Q: What does GGA-PBEsol give for Mo_Ti (site 2 of 2) in LiTi2O4 (lithium titanium oxide) [Imm2] (substituted fraction x = 1/10) (remark: doubtful)?
A: The highest spin magnetic moment among all atomic sites is 0.569 μ_B.

Task: estimate the HSEsol result for VTaTe4 [P2/m].
Answer: highest spin magnetic moment among all atomic sites 1.936 μ_B

Task: estimate the PBEsol+U result for a neutral Mn-on-Ni antisite (site 2 of 2) in Ni6MnO8 [R-3m] (30-atom cell).
Answer: highest spin magnetic moment among all atomic sites 4.424 μ_B

Task: estimate the r²SCAN result for Mo_Ta in Ta2O5 (ditantalum pentoxide) [Cmmm] (substituted fraction x = 1/8) (remark: doubtful: differences from other cells or methods may come from unequal k-meshes, smearings or other settings).
Answer: highest spin magnetic moment among all atomic sites 0.420 μ_B

Q: What does GGA-PBE give for a free-standing 2D crystal of MnPS3 (manganese thiophosphate) [C2/m] (layer count 1) (remark: not the ground state)?
A: The highest spin magnetic moment among all atomic sites is 4.195 μ_B.

Task: estimate the GGA-PBEsol result for Ni2Cu2N (nickel copper nitride) [P4/mmm].
Answer: highest spin magnetic moment among all atomic sites 0.226 μ_B

Task: estimate the RPBE result for Ti substituting for Al in Li2GaAlO4 [C2221] (12.5% Ti).
Answer: highest spin magnetic moment among all atomic sites 0.672 μ_B

Task: estimate the optB88-vdW result for the (010) surface of LiLa2RuO6 [P21/c] (11.6 Å film) (remark: not the ground state).
Answer: highest spin magnetic moment among all atomic sites 1.784 μ_B

Task: estimate the TPSS result for Bi2FeAlO6 (bismuth iron aluminum oxide) [R3].
Answer: highest spin magnetic moment among all atomic sites 3.987 μ_B

Task: estimate the GGA-PBEsol result for NiAs2O4 [P42/mbc].
Answer: highest spin magnetic moment among all atomic sites 1.549 μ_B

Q: What does HSE06 give for rhombohedral chromic chloride?
A: The highest spin magnetic moment among all atomic sites is 3.007 μ_B.
Experiment gives it an ordered moment of 2.86 μB (for Cr, at 5.5 K, by neutron diffraction, on a single crystal).

Task: estimate the GGA-PBE result for neutral H_i in LiBaGaF6 (lithium barium gallium fluoride) [P312] (27 atoms/cell) (remark: doubtful).
Answer: highest spin magnetic moment among all atomic sites 0.377 μ_B

Task: estimate the SCAN result for the (010) face of MgMnS2 (magnesium manganese sulfide) [Cm] (t_film = 7.3 Å) (remark: not the ground state).
Answer: highest spin magnetic moment among all atomic sites 4.409 μ_B

Task: estimate the GGA-PBEsol result for Li2FeCl4 (dilithium iron tetrachloride) [Cmmm].
Answer: highest spin magnetic moment among all atomic sites 3.431 μ_B

Task: estimate the r²SCAN result for neutral Va_Al (site 3 of 3) in ordered Ga0.5Al0.5N [Cm] (24 atoms/cell).
Answer: highest spin magnetic moment among all atomic sites 0.273 μ_B

Task: estimate the GGA-PBEsol result for neutral Va_Th in Th2CeO6 (thorium cerium oxide) [Immm] (36 atoms/cell).
Answer: highest spin magnetic moment among all atomic sites 0.372 μ_B